Calculated properties

When ZrTaC2 (R-3m) is calculated with DFT-r2SCAN, the width of the energy window where the principal components of Re ε differ in sign is 0.00 eV, the C* value in CIELAB colour space is 11, the CIELAB lightness is 58.1, the a* (CIE 1976 L*a*b*) is 5, the yellowness (b*) is -10 and the minimum plasma frequency over polarization directions is 6.08 eV.
When YInO3 (P63cm) is calculated with G0W0@r2SCAN, the fast impact-ionisation onset E_onset (electrons, G0W0) is 9.93 eV, the calculated Eg (G0W0, as used in the ionization rates) is 4.03 eV, the onset energy of fast impact ionization for holes (G0W0) is 12.0 eV and the hot-electron lifetime 15 eV above the conduction band edge (G0W0) is 1.57 fs. As measured, YInO3 (P63cm) has a band gap of 3.8 eV (powder, diffuse reflectance edge).